DFT results

Mg2 Pb2 S5 Sn1 [R3m, rhombohedral], +1.2% uniaxial strain along [0001] / GGA-PBEsol / volume: 22.1 Å³ per atom
Cd1 Mo1 O8 Sr1 W1 [I-4, tetragonal] / GGA-PBEsol / arithmetic mean of the Voigt and Reuss shear moduli: 23.54 GPa / Young's modulus (Voigt–Reuss–Hill average): 64.60 GPa / elastic tensor component C11: 134.0 GPa / elastic tensor component C12: 67.84 GPa / elastic tensor component C13: 60.10 GPa
Bi1 La1 Na2 S2 Se2 [P2/m, monoclinic] / optB88-vdW / mixing energy relative to Na2LaBiS4 and Na2LaBiSe4 in the P2/m structure: 19.16 meV atom⁻¹
K1 Li1 Sb1 Tl1 [R3m, rhombohedral] / GGA-PBEsol / B0: 18 GPa
LaYV2O8 [I-4], -1% biaxial strain in the (100) plane / SevenNet-0 (machine-learned potential) / strain-induced change in total energy: 1.341 meV atom⁻¹ / mean in-plane stress σ∥ (positive = tensile): -1.658 GPa
Ir7 Ru1 [Fm-3m, cubic] / GGA-PBEsol / ν (Hill average): 0.234 / polycrystalline P-wave velocity: 5.765 km/s / transverse sound velocity vt of the polycrystalline aggregate: 3.396 km/s / elastic-constant Debye temperature TD: 465.5 K
ε-Au3In, at 6 GPa / GGA-PBEsol / electronic density of states near the Fermi level (within about 0.2 eV): 0.293 states/eV per atom
C38-type manganese aluminum germanide, at 5 GPa / r²SCAN / volume: 14.3 Å³ per atom [experiment: MnAlGe (P4/nmm) at ambient pressure: volume = 15.15 Å³/atom (diffraction)]
Ag1 Cd2 In1 O4 [I-42m, tetragonal], on the lattice of AgZn2InO4 / r²SCAN (remark: without LO-TO splitting) / highest-frequency Γ mode without LO–TO splitting: 689 cm⁻¹
rock-salt ZnO [Fm-3m], +1% uniaxial strain along [001], other dimensions held / LDA / strain-induced change in total energy: 0.796 meV atom⁻¹ / tension-positive uniaxial stress: 2.676 GPa
Al4SbBi3 [P-43m] / TASK / conduction-band effective mass: 0.06 m0
Cd2Ge2AsP3 [C2], -1% uniaxial strain along [100] / GGA-PBEsol / strain-induced change in total energy: 0.536 meV atom⁻¹ / tension-positive uniaxial stress: -0.748 GPa